Crystal & Symmetry & System & measured & Method & Theoretical band gap [eV] \\
\hline
Cu5Zn & P-3m1 & +2.4% biaxial strain in the (11-20) plane, other dimensions held & - & PBEsol & 0.00 \\
tetragonal Be$_3$ZnS$_2$Se$_2$ & I4/mmm, no. 139 & - & - & PBE & 0.00 \\
orthorhombic Sn$_2$BiTaO$_6$ & Amm2, no. 38 & - & - & HSE06@PBE & 3.07 \\
NiAs-type BiRh & P6$_3$/mmc, no. 194 & - & band gap = 0 eV (B8_1, a metal, no gap) & WC & 0.00 \\
SiGe & Ama2 & +1.6% uniaxial strain along [100], other dimensions held & Si0.5Ge0.5 (alloy, amorphous): optical gap = 1.43 eV (film, hydrogenated a-Si,Ge:H, about 50 at.% Ge, magnetron sputtered, Tauc plot) & PBE0 & 1.63 \\
MgZn2O3 & P3m1 & -1% uniaxial strain along [1-100] & MgZn2O3 (alloy, P63mc): band gap = 3.99 eV (film, optical transmission) & PBEsol & 1.18 \\
orthorhombic Bi$_2$S$_3$ & Pnma, no. 62 & - & band gap = 1.3 eV (298 K) & HSE06 & 1.80 \\
1T-SnS$_2$ & - & at 3 gigapascals & SnS2 (P-3m1) at ambient pressure: band gap = 2.28 eV (single crystal, 300 K, indirect, XPS and IPES) & HSE06 & 1.57 \\
orthorhombic TaGeSi & Fdd2, no. 43 & +1.5% [100] uniaxial strain & unstrained TaGeSi (phase not stated): band gap = 0 eV (metallic, no gap) & SCAN & 0.00 \\
CrTaS4 & P-6m2 & - & - & rev-vdW-DF2 & 0.00 \\
InGaNAs & P3m1 & +1% biaxial strain in the (11-20) plane, other dimensions held & - & PBEsol & 0.00 \\
SnGeS4 & P2/m & - & - & PBE0@PBE & 2.22 \\
zincblende AlAs & - & under biaxial strain of +1.5% in the (001) plane, other dimensions fixed & unstrained AlAs (F-43m): band gap = 2.16 eV (298 K) & GW (G0W0 from LDA) & 1.83 \\
monoclinic InB$_2$N$_3$ & C2/m, no. 12 & - & - & HSE06 & 1.31 \\
trigonal InAlAsSb & P3m1, no. 156 & lattice parameters set to GaAlAsSb values & - & revPBE & 0.24 \\
orthorhombic Cd$_2$Zn$_2$Se$_3$Te & Pmm2, no. 25 & sheared by +3.6% between the [001] and [010] axes & - & revPBE & 0.50 \\
AlSb & F-43m & - & band gap = 1.58 eV (indirect) & LDA & 1.17 \\
cubic TiO$_2$ & Fd$\bar{3}$m, no. 227 & at 4.5 gigapascals & TiO2 (phase not stated) at ambient pressure: band gap = 3.03 eV (0 K) & HSE06 & 4.85 \\
monoclinic YScIn$_2$N$_4$ & P2/m, no. 10 & uniaxial [100] strain of +1%, laterally clamped & - & PBEsol & 1.71 \\
alpha-Ge$_3$N$_4$ & - & - & - & HSE06@PBE & 3.98 \\
ZrTiO4 & Cmmm & -1.6% biaxial strain in the (100) plane & unstrained ZrTiO4 (alloy, Pbcn): band gap = 3.65 eV (diffuse reflectance at room temperature) & HSE06 & 3.66 \\
tetragonal ZrNbN$_2$ & P4/mmm, no. 123 & biaxial ε$_∥$ = -3.6%, (110) plane & - & PBE & 0.00 \\
tetragonal LiH$_2$N & P4$_2$/ncm, no. 138 & - & - & HSE06@PBE & 4.88 \\
chalcostibite-type CuSbSe$_2$ & - & biaxial ε$_∥$ = -1.5%, (001) plane & unstrained CuSbSe2 (Pnma): band gap = 1.09 eV (approximate value) & GLLB-SC & 1.35 \\
monoclinic ScAlO$_3$ & C2/m, no. 12 & -1.5% [100] uniaxial strain & - & PBEsol & 4.19 \\
orthorhombic BaSrZr$_2$O$_6$ & Amm2, no. 38 & - & - & PBE0@PBE & 5.80 \\
orthorhombic Cu$_6$InSn & Pmm2, no. 25 & - & - & r²SCAN & 0.00 \\
orthorhombic CoAg$_2$Cu & Pmm2, no. 25 & - & - & WC & 0.00 \\
hexagonal NaBeSb & P6$_3$/mmc, no. 194 & biaxial ε$_∥$ = -2.4%, (0001) plane & - & PBEsol+D3 & 0.69 \\
rhombohedral Sn$_6$C$_5$Ge & R3, no. 146 & - & - & HSE06@PBE & 0.78 \\
pyrite-type PtP$_2$ & Pa$\bar{3}$, no. 205 & under biaxial strain of +3% in the (001) plane, other dimensions fixed & - & PBE & 0.85 \\
perite PbBiO$_2$Cl & - & - & optical gap = 2.45 eV (at an unstated temperature, by diffuse reflectance, on a powder) & HSEsol & 2.87 \\